Simulation summary

Formula  Symmetry  System  Method  Remark  Result  experiment
MnCaS3  P6_3mc  -  PBE  -  D_calc 3.103 g cm⁻³; average nearest-neighbor distance 2.433 Å; lattice parameter a 6.406 Å; lattice constant c 5.757 Å; mean distance between the calcium site and the 12 closest atoms 3.317 Å  -
hcp Fe  -  -  PBE  not the ground state; doubtful  D_calc 9.117 g cm⁻³; average nearest-neighbor distance 2.406 Å; lattice parameter a 2.459 Å; lattice constant c 3.885 Å; mean distance between the iron site and the 12 closest atoms 2.432 Å  Fe (α, bcc, Im-3m): density = 7.87 g/cm³ (298 K)
Au3MnB2C2  P-6m2  -  LDA  -  D_calc 12.46 g cm⁻³; average nearest-neighbor distance 2.012 Å; lattice parameter a 3.054 Å; lattice constant c 11.40 Å; mean distance between the gold site and the 6 closest atoms 2.424 Å  -
AlCoBi2O6  P4/mmm  -  PBE  -  D_calc 9.114 g cm⁻³; average nearest-neighbor distance 2.053 Å; lattice parameter a 5.365 Å; lattice constant c 3.797 Å; mean distance between the cobalt site and the 6 closest atoms 1.896 Å  -
MgCaOS  Pmmm  -  PBE  -  D_calc 2.459 g cm⁻³; average nearest-neighbor distance 2.308 Å; lattice parameter a 3.769 Å; lattice parameter b 3.951 Å; lattice constant c 5.098 Å; mean distance between the magnesium site and the 4 closest atoms 2.262 Å  -
Mn2As  P4/nmm  -  PBEsol  -  D_calc 7.760 g cm⁻³; average nearest-neighbor distance 2.408 Å; lattice parameter a 3.557 Å; lattice constant c 6.251 Å; mean first-shell distance ⟨R⟩ for the Mn site 2.625 Å  a = 3.769, c = 6.278 Å (Cu2Sb type)
WZ InP  -  -  PBEsol  -  D_calc 4.770 g cm⁻³; average nearest-neighbor distance 2.543 Å; lattice parameter a 4.149 Å; lattice constant c 6.810 Å; mean distance between the phosphorus site and the 4 closest atoms 2.545 Å  InP (P63mc): a = 4.142, c = 6.801 Å (nanostructure, X-ray diffraction); InP (zincblende, F-43m): density = 4810 kg/m³ (298 K)
PbSi11  P3m1  -  PBEsol  -  D_calc 3.357 g cm⁻³; average nearest-neighbor distance 2.369 Å; lattice parameter a 3.902 Å; lattice constant c 19.36 Å; mean distance between the lead site and the 4 closest atoms 2.587 Å  -
BiIn3Ag3Sb  Pmm2  -  PBEsol  -  D_calc 8.827 g cm⁻³; average nearest-neighbor distance 2.911 Å; lattice parameter a 4.424 Å; lattice parameter b 6.013 Å; lattice constant c 7.063 Å; mean distance between the bismuth site and the 6 closest atoms 3.091 Å  -
SnPb2Se2Te  P-3m1  -  PBEsol  -  D_calc 7.742 g cm⁻³; average nearest-neighbor distance 3.051 Å; lattice parameter a 4.358 Å; lattice constant c 10.68 Å; mean distance between the lead site and the 6 closest atoms 3.125 Å  -
In3Co  P4_2/mnm  -  PBE  -  D_calc 7.943 g cm⁻³; average nearest-neighbor distance 2.620 Å; lattice parameter a 6.874 Å; lattice constant c 7.139 Å; mean first-shell distance ⟨R⟩ for the In site 2.924 Å  a = 6.828, c = 7.091 Å (single crystal, single-crystal XRD)
SnS  P63/mmc  -  rVV10  -  D_calc 4.814 g cm⁻³; average nearest-neighbor distance 2.970 Å; lattice parameter a 4.049 Å; lattice constant c 7.326 Å; shortest Sn nearest-neighbor distance 2.970 Å  SnS (Pnma): density = 5.08 g/cm³ (288 to 298 K)
ordered AlSe0.75S0.25  P3m1  -  r2SCAN+D3(BJ)  -  D_calc 3.253 g cm⁻³; average nearest-neighbor distance 2.407 Å; lattice parameter a 3.692 Å; lattice constant c 16.30 Å; mean distance between the aluminum site and the 4 closest atoms 2.449 Å  -
VTaC2  P4/mmm  -  PBEsol  -  D_calc 10.62 g cm⁻³; average nearest-neighbor distance 2.150 Å; lattice parameter a 3.050 Å; lattice constant c 4.300 Å; mean distance between the tantalum site and the 6 closest atoms 2.154 Å  -
spinel CdIn2O4  Fd-3m  +2.4% biaxial strain in the (001) plane  PBE  -  D_calc 6.534 g cm⁻³; average nearest-neighbor distance 2.206 Å; minimum first-shell coordination distance d_min of In 2.198 Å; d_max from In to its first coordination shell 2.243 Å; strain perpendicular to the (001) plane -3.129 %  unstrained CdIn2O4 (spinel, Fd-3m): density = 6.92 g/cm³ (powder)
SnBaF6  R-3  -  PBE  -  D_calc 3.279 g cm⁻³; average nearest-neighbor distance 2.081 Å; lattice parameter a 6.364 Å; lattice constant c 16.03 Å; mean distance between the barium site and the 6 closest atoms 2.618 Å  -
ZnCdPBr  Cm  -  PBE  -  D_calc 4.763 g cm⁻³; average nearest-neighbor distance 2.593 Å; lattice parameter a 6.899 Å; lattice parameter b 3.989 Å; lattice constant c 7.735 Å; β (conventional cell) 109.0 °  -
CrCuS2  R-3m  -  PBEsol  -  D_calc 4.239 g cm⁻³; average nearest-neighbor distance 2.183 Å; lattice parameter a 3.467 Å; lattice constant c 20.29 Å; mean distance between the copper site and the 2 closest atoms 2.123 Å  a = 3.482, c = 18.686 Å (rhombohedral)
CoPd3  P4/mmm  -  PBEsol  -  D_calc 11.34 g cm⁻³; average nearest-neighbor distance 2.604 Å; lattice parameter a 3.138 Å; lattice constant c 5.624 Å; mean distance between the palladium site and the 10 closest atoms 2.677 Å  -
ZrP2S6  Fdd2  -  PBEsol  -  D_calc 2.328 g cm⁻³; average nearest-neighbor distance 2.089 Å; lattice parameter a 7.831 Å; lattice parameter b 11.53 Å; lattice constant c 21.84 Å; mean distance between the zirconium site and the 6 closest atoms 2.554 Å  -
NbInCGe  R3m  -  PBE  -  D_calc 6.186 g cm⁻³; average nearest-neighbor distance 2.309 Å; lattice parameter a 3.275 Å; lattice constant c 25.34 Å; mean first-shell distance ⟨R⟩ for the In site 2.458 Å  -
Pb2Y2O7  Fd-3m  -  r2SCAN  -  D_calc 7.646 g cm⁻³; average nearest-neighbor distance 2.276 Å; lattice parameter a 10.70 Å; mean distance between the yttrium site and the 6 closest atoms 2.261 Å  -
Sc2YB2N5  Immm  -  PBEsol  -  D_calc 4.356 g cm⁻³; average nearest-neighbor distance 1.913 Å; lattice parameter a 2.865 Å; lattice parameter b 4.641 Å; lattice constant c 15.51 Å; mean distance between the boron site and the 6 closest atoms 2.122 Å  -
Ga2Sc2YN5  R3m  -  PBEsol  -  D_calc 5.822 g cm⁻³; average nearest-neighbor distance 2.208 Å; lattice parameter a 3.183 Å; lattice constant c 37.86 Å; mean distance between the gallium site and the 6 closest atoms 2.180 Å  -
Al2TeSe  R3m  -  PBE+D3(BJ)  -  D_calc 3.951 g cm⁻³; average nearest-neighbor distance 2.549 Å; lattice parameter a 3.902 Å; lattice constant c 24.91 Å; mean distance between the aluminum site and the 4 closest atoms 2.565 Å  -
AlGaSc2O6  Cm  -  PBEsol  -  D_calc 4.442 g cm⁻³; average nearest-neighbor distance 1.909 Å; lattice parameter a 11.70 Å; lattice parameter b 3.115 Å; lattice constant c 5.818 Å; β (conventional cell) 94.66 °  -
VMoTi2Si4  Pmmm  -  r2SCAN  -  D_calc 5.254 g cm⁻³; average nearest-neighbor distance 2.518 Å; lattice parameter a 3.445 Å; lattice parameter b 4.391 Å; lattice constant c 7.415 Å; mean distance between the molybdenum site and the 12 closest atoms 2.747 Å  -
WNb2TaSi4  R3m  -  PBE  -  D_calc 8.194 g cm⁻³; average nearest-neighbor distance 2.528 Å; lattice parameter a 3.633 Å; lattice constant c 35.26 Å; mean distance between the silicon site and the 6 closest atoms 2.562 Å  -
cubic diamond (C)  -  +1% biaxial strain in the (110) plane  PBE  -  D_calc 3.440 g cm⁻³; average nearest-neighbor distance 1.550 Å; minimum first-shell coordination distance d_min of C 1.550 Å; d_max from C to its first coordination shell 1.561 Å; strain perpendicular to the (110) plane -0.122 %  unstrained C (diamond, Fd-3m): density = 3.5 g/cm³ (300 K)
FeNaO2  R-3m  spins alternating (10-11) planes  LDA  -  D_calc 5.130 g cm⁻³; average nearest-neighbor distance 2.002 Å  FeNaO2 (phase not stated): density = 4.05 g/cm³
Sr2NbZrO6  I4/m  -  PBEsol  -  D_calc 5.672 g cm⁻³; average nearest-neighbor distance 2.143 Å; lattice parameter a 5.698 Å; lattice constant c 8.212 Å; mean distance between the niobium site and the 6 closest atoms 2.014 Å  -
ilmenite-type SnZnO3  R-3  -  PBE  -  D_calc 6.458 g cm⁻³; average nearest-neighbor distance 2.058 Å; lattice parameter a 5.378 Å; lattice constant c 14.29 Å; mean distance between the tin site and the 6 closest atoms 2.109 Å  a = 5.284, c = 14.091 Å (ilmenite, powder X-ray diffraction)